Simulation summary

Al3As3Mn6Zr [P-6m2] (+4.5% (0001) biaxial strain, out-of-plane dimension fixed) was studied in DFT (PBE), where its computed band gap equals 0.00 eV.
Ba4FeMnO6 [Cc] was studied in PBE+U, where its computed gap between filled and empty bands at the mesh's k-points, which can be wider than the band gap (0 if under 0.1 eV) equals 2.12 eV.
Within DFT (PBEsol), GeN2OSi [Cm] ((001) in-plane biaxial strain of -1%) is found to have a computed smallest direct gap of 3.681 eV.
Within PET-OMat-S (machine-learned potential), zirconium titanate [P21/m] is found to have a volume of 11.2 Å³ per atom.
Within DFT (PBE), AlGaN2 [R-3m] is found to have a volume of 9.1 Å³ per atom.
Within PBE+D3(BJ), Bi3InS3Se3 [R3m] ((001) in-plane biaxial strain of -1%) is found to have a hole mass (harmonic mean over directions) of 0.558 m_e, an energy relative to the unstrained cell of 1.610 meV/atom and a mean in-plane stress, positive in tension of -0.966 GPa.
Within r2SCAN meta-GGA, AuCuO2 [R-3m] is found to have a density of states within about 0.2 eV of the Fermi level of 0.461 states/eV per atom and a mean Fermi velocity of 3.460 10⁵ m/s.
Within HSE06 hybrid DFT, OsSbSe [P21/c] (+2.4% biaxial strain in the (001) plane) is found to have a computed smallest direct gap of 1.921 eV.
Within DFT (PBEsol), Ag5CuSn2 [Pmm2] (-4.5% strain along [100], no Poisson relaxation) (remark: doubtful) is found to have an energy relative to the unstrained cell of 20.04 meV/atom.
Within DFT (PBEsol), wurtzite aluminum nitride [P63mc] (under uniaxial strain of -0.5% in the [0001] direction) (remark: without LO-TO splitting) is found to have a top optical phonon of 718 cm⁻¹. In experiments on AlN (F-43m), the highest zone-centre phonon is 646 cm⁻¹ (film, infrared spectroscopic ellipsometry).
Within PET-OMAD-S (machine-learned potential), GaNiZn2 [P4/mmm] ((001) in-plane biaxial strain of +0.5%) is found to have an energy relative to the unstrained cell of 0.264 meV/atom and a mean in-plane stress, positive in tension of 0.614 GPa.
Lu2MgO6Ti [P4/mmm] was studied in DFT (PBEsol) (remark: doubtful), where its mean electron mass equals 0.55 electron masses.
NaLiAs2F12 [R-3m] (at 6 GPa) was studied in HSE06@PBE, where its computed smallest direct gap equals 7.615 eV.
Within PET-OMat-S (machine-learned potential), Bi2FeO6Ru [R3] (remark: not the ground state) is found to have a lowest optical phonon at the zone centre (negative if imaginary) of 84.33 cm⁻¹.
FeNi [R-3m] (under uniaxial strain of -1% in the [11-20] direction) was studied in DFT (PBEsol), where its computed band gap equals 0.00 eV.
Within PET-OMAD-S (machine-learned potential), C2Ge2Si3Sn [Cmm2] is found to have a lowest optical phonon at the zone centre (negative if imaginary) of 63.79 cm⁻¹.
NiPdSi2 [Pmn21] (under uniaxial strain of -1% in the [001] direction) was studied in DFT (PBEsol), where its computed band gap equals 0.00 eV.
A15 Mo3Pt was studied in EAM (force field), where its lowest optical phonon at the zone centre (negative if imaginary) equals 90.66 cm⁻¹.
Within PBE+D3, KAu3S2 [C2/m] (-2.25% biaxial strain in the (001) plane) (remark: doubtful) is found to have a hole mass (harmonic mean over directions) of 0.343 m_e.
Li2TiTeO6 [R3] (on the lattice of Li2ZrTeO6) was studied in revTPSS (remark: doubtful), where its hole mass (harmonic mean over directions) equals 2.927 m_e.
Sr2Zr7O16 [R-3] was studied in MACE-MPA-0 (machine-learned potential), where its energy of formation equals -3.48 eV per atom.
AlLi6Sn5 [P3m1] was studied in DFT (PBE), where its energy of formation equals -0.24 eV per atom.
AgCuTi2 [P4mm] was studied in EAM (force field) (remark: doubtful: it relaxed to a cell whose proportions differ from the given one's by over 8%), where its bulk modulus equals 97 GPa.
Within MACE-MPA-0 (machine-learned potential), Ge7Si [P3m1] ((0001) in-plane biaxial strain of +0.5%) is found to have a volume of 23.2 Å³ per atom.